δ-TiN
functional: r2SCAN+rVV10
bulk modulus: 302 GPa
experiment: bulk modulus = 318 GPa (rock-salt)

CsCl-type HfCo
functional: DFT (r2SCAN)
bulk modulus: 154 GPa

Fe in Im-3m
functional: DFT (LDA)
bulk modulus: 248 GPa
experiment: bulk modulus = 167 GPa (α (bcc), 300 K)

rocksalt CdTe in Fm-3m, cubic
functional: DFT (PBEsol)
bulk modulus: 65 GPa
experiment: bulk modulus = 68.7 GPa (6-coordinate, high-pressure phase)

MgSnC2N4 in C2/m
functional: PET-OMAD-S (machine-learned potential)
bulk modulus: 79 GPa

ordered ZnS0.5Se0.5 in P4/mmm, tetragonal
functional: DFT (PBEsol)
bulk modulus: 96 GPa

BaPd5 in P6/mmm, hexagonal, using the CaPd5 cell parameters
functional: MACE-MPA-0 (machine-learned potential)
bulk modulus: 119 GPa

GeSi5 in P3m1, trigonal, using the SnSi5 cell parameters
functional: DFT (PBEsol)
bulk modulus: 61 GPa

In2AlSbAs2 in Imm2, orthorhombic
functional: PET-MAD-S 1.6 (machine-learned potential)
bulk modulus: 54 GPa

RuCo2Si6 in I4/mmm, tetragonal
functional: PET-OMat-S (machine-learned potential)
bulk modulus: 158 GPa

Ge2Sc2Te5 in P-3m1, trigonal
functional: DFT (LDA)
bulk modulus: 41 GPa

Ca2CdH6 in I4/mmm, tetragonal
functional: PET-OMAD-S (machine-learned potential)
bulk modulus: 47 GPa

ordered CuS0.75Se0.25 in P3m1, trigonal
functional: PET-OMAD-S (machine-learned potential)
bulk modulus: 88 GPa

Pb2SbBr in P4/mmm, tetragonal
functional: PET-MAD-S 1.6 (machine-learned potential)
bulk modulus: 39 GPa

FeSi-type RuSi in P213
functional: PW91
bulk modulus: 205 GPa

Mg2SnSe3 in P-3m1, trigonal
functional: DFT (PBE)
bulk modulus: 56 GPa

Mn7Co in Cmmm, orthorhombic
functional: MACE-MPA-0 (machine-learned potential)
bulk modulus: 88 GPa

CrB2 in P63/mmc, on the lattice of WB2
functional: MACE-MPA-0 (machine-learned potential)
bulk modulus: 81 GPa
experiment: CrB2 (P6/mmm): bulk modulus = 230 GPa (powder, high-pressure X-ray diffraction)

Ge8SiC in Imm2, orthorhombic
functional: PET-OMat-S (machine-learned potential)
bulk modulus: 70 GPa

beta-tin Si in I4_1/amd, tetragonal
functional: PET-OMAD-S (machine-learned potential)
bulk modulus: 112 GPa
experiment: Si (diamond, Fd-3m): bulk modulus = 98 GPa

BaSrTi2O6 in Fm-3m, cubic
functional: rigid-ion Morse (force field)
bulk modulus: 165 GPa

Pt3NiGe2Si2 in Pm, monoclinic
functional: PET-OMat-S (machine-learned potential)
bulk modulus: 148 GPa

Sc3TiN4 in Pm-3m, cubic
functional: DFT (PBEsol)
bulk modulus: 234 GPa

HfPdAl in F-43m, cubic, using the HfAuAl cell parameters
functional: DFT (PBEsol)
bulk modulus: 112 GPa

Li8NbO6 in R-3, rhombohedral
functional: PET-OMat-S (machine-learned potential)
bulk modulus: 99 GPa

YSc4N5 in Immm, orthorhombic
functional: PET-OMAD-S+D3(BJ) (machine-learned potential)
bulk modulus: 202 GPa

2H-Si0.5Ge0.5
functional: Tersoff (force field)
bulk modulus: 86 GPa

Sn3As4 in P-43m, cubic
functional: DFT (LDA)
bulk modulus: 46 GPa

Mg4CdZnO6 in P2/m, monoclinic
functional: PET-OMat-S (machine-learned potential)
bulk modulus: 146 GPa

SnGeSi4 in P3m1, trigonal
functional: DFT (r2SCAN)
bulk modulus: 79 GPa

CsGeBrI2 in P4/mmm
functional: rev-vdW-DF2
bulk modulus: 22 GPa

hcp Co in P63/mmc
functional: PET-OMat-S (machine-learned potential)
bulk modulus: 151 GPa
experiment: bulk modulus = 190.4 GPa (hexagonal, single crystal, 298 K, Reuss value from single-crystal elastic constants)